Simulation summary

Formula & Symmetry & Case & measured & Theory & Remark & Result \\
\hline
S3 Se2 Te1 V3 & P3m1 & - & - & r2SCAN+D3(BJ) & - & density of states within about 0.2 eV of the Fermi level 0.228 states/eV per atom; spin polarisation near the Fermi level -18.43 %; largest spin moment on one atom 1.106 μB \\
Co4 Cu4 Pd4 Pt1 & I4/m & - & - & PET-OMat-S (machine-learned potential) & - & elastic constant C44 86.49 GPa; Poisson's ratio (Hill average) 0.342; longitudinal speed of sound in a polycrystal 4.739 km/s; transverse speed of sound in a polycrystal 2.324 km/s; elastic Debye temperature 329.4 K \\
Ge1 Ta3 & I-4 & on the lattice of Ta3Si & - & DFT-LDA & - & density of states within about 0.4 eV of the Fermi level 0.659 states/eV per atom \\
C6 Ge1 Si5 & P-4m2 & on the lattice of SnSi5C6 & - & MN12-SX & - & theoretical smallest direct gap 2.427 eV \\
Ge4 Pd1 Pt3 & Pm & - & - & GGA-PBEsol & - & elastic Debye temperature 292.1 K \\
ordered InGaS0.5Se2.5 & Cm & - & - & r2SCAN+D3(BJ) & - & hole mass (harmonic mean over directions) 0.559 m_e \\
Al2 Co1 Cu1 & I4/mmm & -2% uniaxial strain along [110] & - & r2SCAN meta-GGA & - & lattice constant a 4.013 Å; lattice constant c 11.89 Å; density 6.123 g/cm³; mean distance to the nearest neighbour 2.461 Å; shortest distance from Al to its first shell of neighbours 2.453 Å; longest distance from Al to its first shell of neighbours 2.973 Å \\
ordered CdGe0.5Si0.5As2 & I-42m & on the lattice of Cd2SnSiAs4 & - & MS0 & - & density of states within about 0.2 eV of the Fermi level 0.153 states/eV per atom \\
Ba2 Fe1 O6 Ru1 & Fm-3m & - & - & WC & - & density of states within about 0.2 eV of the Fermi level 0.725 states/eV per atom; spin polarisation near the Fermi level 57.57 %; largest spin moment on one atom 3.630 μB \\
Br2 Ca1 Cl4 K1 Sb1 & C2 & - & - & GGA-PBEsol & - & bulk modulus 13 GPa \\
L12 Fe3Ga & Pm-3m & -2.25% uniaxial strain along [111] & - & LDA (VWN) & - & magnetic moment 1.66 μB per atom \\
C13H17F2N5O2Pt & P-1 & - & - & r2SCAN+D3(BJ) & without LO-TO splitting & highest zone-center phonon 3299 cm⁻¹ \\
C1 Hf1 N1 Zr1 & P4mm & - & - & GGA-PBEsol & doubtful: two programs disagree under PBEsol & reflectance at 589 nm 28.97 %; extinction coefficient at 589 nm 1.511 \\
Ni3 O4 Sr1 & P4/mmm & - & - & PBEsol+DMFT & - & largest lasting moment of a d shell in the paramagnet 1.835 μB; largest instantaneous moment of a d shell 1.896 μB \\
1T-PtSe2 & - & - & - & r2SCAN meta-GGA & - & reflectance at 589 nm 55.58 %; refractive index at 589 nm 3.966; extinction coefficient at 589 nm 3.324; refractive index at 193 nm 1.743; extinction coefficient at 193 nm 1.631 \\
Bi1 Cs1 K1 La1 Te4 & P2/m & - & - & AM05 & doubtful & electron effective mass 0.24 electron masses \\
C1 Cr4 S1 Zn2 & P-3m1 & - & - & GGA-PBEsol & not the ground state & formation energy -0.01 eV per atom \\
Bi2InS4I & C2/m & +3% biaxial strain in the (001) plane & - & rSCAN & - & theoretical band gap 1.55 eV \\
Bi1 I1 Se1 & P2_1/m & - & Bi1 I1 Se1 (Pnma): formation enthalpy -102.7 kJ/mol (powder, 298 K, EMF of concentration cells) & SevenNet-0+D3(BJ) (machine-learned potential) & doubtful: it relaxed to a cell whose proportions differ from the given one's by over 8% & formation energy -0.61 eV per atom \\
Fe1 Rh2 S4 & P-1 & - & - & DFT-LDA & doubtful: it includes the strain energy of another functional's geometry & formation energy -0.68 eV per atom \\
Pt1 Rh1 Ta2 & Cmmm & - & - & HSE06 hybrid DFT & - & density of states within about 0.2 eV of the Fermi level 0.490 states/eV per atom; mean Fermi velocity 7.892 10⁵ m/s \\
RhNi6Ag & P4/mmm & - & - & PET-OMat-S (machine-learned potential) & - & bulk modulus 183 GPa \\
Pt2 S8 V1 Zr1 & P3m1 & at 1 GPa & - & rev-vdW-DF2 & - & density of states within about 0.4 eV of the Fermi level 0.313 states/eV per atom; spin polarisation near the Fermi level 58.30 %; largest spin moment on one atom 1.213 μB \\
C2 Gd1 & C2/c & - & - & GGA-PBEsol & - & volume 14.0 Å³ per atom \\
Mg1 Pd2 Pt5 & I4/mmm & - & - & SOGGA11 & - & density of states within about 0.2 eV of the Fermi level 1.026 states/eV per atom \\
Ca3 Fe2 O9 Ru1 & P4/mmm & - & - & vdW-DF-cx & - & magnetic moment 0.48 μB per atom \\
TaSe2 & Fmm2 & +2% biaxial strain in the (010) plane & unstrained TaSe2 (P63/mmc): volume 21.58 Å³/atom (diffraction) & rVV10 & - & volume 23.9 Å³ per atom \\
Mo2 Re1 S8 Sn1 & Amm2 & - & - & HSEsol & - & theoretical band gap 0.00 eV \\
Ge1 Sb2 Se2 Te2 & R-3m & - & - & rSCAN & - & density of states within about 0.2 eV of the Fermi level 0.454 states/eV per atom \\
OsSn2 & Fmmm & - & - & BEEF-vdW & - & density of states within about 0.4 eV of the Fermi level 0.691 states/eV per atom \\
CuMoO4-III & P-1 & - & - & LDA+U & not the ground state & largest spin moment on one atom 0.725 μB \\
Cu1 Ni1 O2 & C2/m & spins up-up-down & Cu1 Ni1 O2 (phase not stated): band gap 2.4 eV (sol-gel film on p-Si) & HSE06 hybrid DFT & doubtful & theoretical band gap 2.08 eV \\